First-principles data

1. BaAl2TiO6 (P21/c), at 2.5 GPa: r²SCAN calculated smallest valence-to-conduction band gap at the same k-point 3.458 eV
2. rhombohedral Cs3SeTaTe3 (#160): LDA calculated smallest valence-to-conduction band gap at the same k-point 1.573 eV
3. trigonal Pt2S5SeTi (#156), -1% biaxial strain in the (0001) plane: M06-SX calculated smallest valence-to-conduction band gap at the same k-point 1.067 eV
4. monoclinic Bi2CsNbSe6 (#12): r²SCANh calculated smallest valence-to-conduction band gap at the same k-point 1.296 eV
5. monoclinic O7SrTi2Zr (#5): r²SCAN calculated smallest valence-to-conduction band gap at the same k-point 4.396 eV
6. chalcopyrite CuInS2 (I-42d), +3% uniaxial strain along [100]: HSE06 calculated smallest valence-to-conduction band gap at the same k-point 1.160 eV; vs experiment: unstrained CuInS2 (chalcopyrite, I-42d): band gap = 1.53 eV (single crystal, 300 K, spectroscopic ellipsometry)
7. Na2GeMoN4 (I-4): DD-RSH-CAM calculated smallest valence-to-conduction band gap at the same k-point 3.897 eV
8. tetragonal CdPbRb2Te4 (#121): TPSSh calculated smallest valence-to-conduction band gap at the same k-point 1.023 eV
9. tetragonal Ag2Br5HfI (#107): r²SCAN+rVV10 calculated smallest valence-to-conduction band gap at the same k-point 1.972 eV
10. trigonal Cd4Se7TeZn4 (#156), +4.5% shear strain between [11-20] and [0001]: HSE06 calculated smallest valence-to-conduction band gap at the same k-point 0.739 eV, strain energy per atom 2.792 meV per atom, shear stress component 0.738 GPa
11. hexagonal diamond Si: LC-ωPBE calculated smallest valence-to-conduction band gap at the same k-point 6.302 eV, median energy of optical transitions 9.229 eV; vs experiment: Si (Fd-3m): smallest direct gap = 3.4 eV (298 K, at Γ)
12. trigonal BeCdHgTe3 (#156): mTASK calculated smallest valence-to-conduction band gap at the same k-point 1.317 eV